DFT results

BLYP run on cubic Laves phase Fe2Gd finished: heat of formation = -0.10 eV per atom [measured: formation enthalpy = -35 kJ/mol (at 298 K, by solution calorimetry)]
optB86b-vdW run on CrP4 (C2/c) finished: heat of formation = -0.33 eV per atom
SCAN run on DyVO4 (dysprosium vanadium oxide) (I4_1/amd, No. 141) finished: heat of formation = -3.33 eV per atom
RPBE run on GdFe3B4O12 (R32, No. 155) finished: heat of formation = -1.96 eV per atom
PBE+D3 run on CoGa3 (P42/mnm) finished: heat of formation = -0.28 eV per atom [measured: formation enthalpy = -117.6 kJ/mol (powder, 298 K, direct synthesis calorimetry)]
rev-vdW-DF2 run on orthorhombic PbBr2 finished: heat of formation = -0.93 eV per atom [measured: formation enthalpy = -277.4 kJ/mol (298 K)]
r2SCAN+rVV10 run on PtSe2 (P-3m1) finished: heat of formation = -0.44 eV per atom
optB86b-vdW run on Hg2SO4 (P2/c, No. 13) finished: heat of formation = -0.99 eV per atom [measured: formation enthalpy = -743.1 kJ/mol (monoclinic, 298 K)]
DFT (LDA) run on VCo3 intermetallic (P6_3/mmc, No. 194) finished: heat of formation = -0.28 eV per atom
LAK run on alpha-CdSO4 finished: heat of formation = -1.62 eV per atom [measured: formation enthalpy = -935 kJ/mol, or -1.62 eV/atom (298 K)]
DFT (r2SCAN) run on smithsonite (ZnCO3) (R-3c, No. 167) finished: heat of formation = -1.57 eV per atom [measured: formation enthalpy = -813 kJ/mol (298 K)]
RPBE run on CrOCl (Pmmn, No. 59) (remark: it relaxed far from the starting structure) finished: heat of formation = -1.52 eV per atom [measured: formation enthalpy = -139 kcal/mol]
vdW-DF-cx run on zircon-type ScPO4 finished: heat of formation = -3.02 eV per atom
optB88-vdW run on rock-salt TiC finished: heat of formation = -0.94 eV per atom [measured: formation enthalpy = -185 kJ/mol (NaCl type, 298 K)]
HSE06+D3 run on Ba3NiTa2O9 (barium nickel tantalum oxide) (P-3m1, No. 164) finished: heat of formation = -3.02 eV per atom
PBE0 run on rock-salt SrO (Fm-3m) finished: heat of formation = -2.79 eV per atom [measured: formation enthalpy = -592 kJ/mol (298 K, Kubaschewski thermochemical tables)]
DFT (r2SCAN) run on cubic Laves phase Al2Lu finished: heat of formation = -0.55 eV per atom
vdW-DF2 run on Er3Al5O12 (Ia-3d) finished: heat of formation = -3.66 eV per atom
hybrid DFT (HSE06) run on alpha-Mg3Sb2 finished: heat of formation = -0.48 eV per atom [measured: formation enthalpy = -68.1 kcal/mol]
HSEsol run on MoI2 (Cmce) finished: heat of formation = -0.51 eV per atom [measured: formation enthalpy = -105 kJ/mol]
DFT (PBEsol) run on LiClO4 (Pnma, No. 62) finished: heat of formation = -0.69 eV per atom [measured: formation enthalpy = -380.74 kJ/mol (298.15 K)]
hybrid DFT (HSE06) run on TlCuSe2 (I-42d) finished: heat of formation = -0.33 eV per atom [measured: formation enthalpy = -97.2 kJ/mol, or -0.252 eV/atom (298 K, EMF)]
DFT (LDA) run on Ba4Ga4SnSe12 (barium gallium tin selenide) (P-42_1c, No. 114) finished: heat of formation = -1.18 eV per atom
revPBE+D3 run on C15 Al2Ca finished: heat of formation = -0.34 eV per atom [measured: formation enthalpy = -100 kJ/mol]